PET-OMat-S (machine-learned potential) predicts that RuNiIr₆Rh₄ (P1̄) has a volume of 14.0 A^3/atom. mBJ gives hexagonal diamond Si (P63/mmc) (+1.5% shear strain between [11-20] and [0001]) a hole conductivity effective mass (directional harmonic mean) of 0.306 m₀. In the lab, unstrained Si (Fd-3m) shows a hole mass of 0.56 m_e (single value). DFT (LDA) gives Nb3Si2 (P4/mbm) (-2% biaxial strain in the (110) plane) a calculated band gap Eg of 0.00 eV. mBEEF gives tetragonal MoB (uniaxial [001] strain of -4.5%) a volume of 9.9 A^3/atom. In experiments on unstrained MoB (I41/amd), the volume is 10.23 Å³/atom (diffraction). revTPSS predicts that CuNi (Pm3̄m) has a volume of 10.8 A^3/atom. DFT-r2SCAN predicts that Sc₂SbPO₆ (R3m) has a vt (polycrystal) of 2.843 km s⁻¹ and a θD^el of 389.0 K. optB88-vdW gives NiTiHf (Pnma) (remark: doubtful: it includes the strain energy of another functional's geometry) a heat of formation of -0.35 eV per atom. EV93 predicts that Sr2UNiO6 (Fm-3m) (remark: doubtful) has a hole conductivity effective mass (directional harmonic mean) of 2.023 m₀. DFT-PBEsol predicts that Rb2PbF2I4 (I4/mmm) (on the lattice of Cs2PbF2I4) (remark: doubtful: the gap is so narrow that the bands may be inverted) has a hole conductivity effective mass (directional harmonic mean) of 0.761 m₀. DFT (LDA) gives Y₂SrCl₈ (P4/mmm) (remark: doubtful: it includes the strain energy of another functional's geometry) a heat of formation of -2.50 eV per atom. DFT-r2SCAN gives VNiSrBaO₆ (F4̄3m) a heat of formation of -2.43 eV per atom. DFT (LDA) predicts that VSe₂ (R3m) (fixed TaSe₂ cell) has a net magnetic moment μ of 0.27 μ_B/atom. SevenNet-l3i5 (machine-learned potential) predicts that Bi2SO5 (P1) has a heat of formation of -1.24 eV per atom. BEEF-vdW predicts that Ni₂P (I4/mcm) has a volume of 11.7 A^3/atom. In experiments on Ni2P (P-62m), the volume is 11.17 Å³/atom (diffraction). DFT-PBEsol gives ZnSnHg₃Te₅ (R3m) (remark: doubtful) a DOS near EF (about ±0.2 eV) of 0.311 states/eV per atom. rSCAN gives In₂AuTi₃ (P4/mmm) ((001)-plane biaxial strain: +3%) a DOS near EF (about ±0.2 eV) of 0.889 states/eV per atom. r2SCAN+D3(BJ) gives TaTiS₂Te₂ (P3m1) a heat of formation of -1.00 eV per atom. DFT-r2SCAN gives InAg₄Ba₂Si₃ (P4̄m2) a DOS near EF (about ±0.2 eV) of 0.462 states/eV per atom. PBEsol+SOC gives Ni₃Pt₂Co₂ (C2/m) (uniaxial [010] strain of +2.4%) a DOS near EF (about ±0.2 eV) of 1.140 states/eV per atom, a largest atomic spin magnetic moment of 1.764 μB and a maximum on-site orbital magnetic moment (absolute value) of 0.083 μB. PET-OMat-S (machine-learned potential) gives NiPt₄RuSi₄ (Amm2) (uniaxial [100] strain of -0.5%) an E(ε) − E(0) of 0.224 meV atom⁻¹ and a uniaxial stress (tension positive) of -1.014 GPa. DFT-PBEsol gives AgRbC₂ (P4₂/mmc) a calculated direct band gap of 2.477 eV. PET-OMat-S (machine-learned potential) predicts that ordered Co₃Al₂.₅Ga₁.₅ (Pm) (ordering with Pm symmetry, 42% of pairs unlike) has a heat of formation of -0.41 eV per atom. r2SCAN+D3(BJ) predicts that PdNO₂F₆ (Cmmm) has a heat of formation of -0.94 eV per atom. TASK predicts that Ga2B2P3Sb (R3m) (+3% biaxial strain in the (0001) plane) has a hole conductivity effective mass (directional harmonic mean) of 0.202 m₀. DFT-r2SCAN gives TiCaCl₆ (R3̄m) an electron effective mass m* of 3.57 m₀. DFT-r2SCAN predicts that Ti2NbVO8 (P2/m) (+1.5% biaxial strain in the (001) plane) has a net magnetic moment μ of 0.17 μ_B/atom. DFT-r2SCAN gives Mn2IrO4 (Imma) (Imma order with 46% unlike pairs) (remark: not the ground state) a heat of formation of -1.37 eV per atom. SevenNet-0 (machine-learned potential) gives Ag₂Cu₄MoTi (P4̄m2) a lowest zone-centre optic mode frequency (negative when imaginary) of 74.75 1/cm. DFT-PBEsol predicts that Ag2ZnSiS4 (Pc) (+1.5% uniaxial strain along [001], other dimensions held) has a hole conductivity effective mass (directional harmonic mean) of 0.809 m₀, an E(ε) − E(0) of 1.279 meV atom⁻¹ and a uniaxial stress (tension positive) of 1.480 GPa. DFT-r2SCAN predicts that LuYO4 (Cm) has an electron effective mass m* of 4.76 m₀. DFT-PBEsol gives NiCo₃Mn₄ (P4/mmm) a heat of formation of 0.03 eV per atom. MACE-MPA-0 (machine-learned potential) predicts that ZnCoSr₂O₂S₂ (P3m1) has a volume of 19.3 A^3/atom.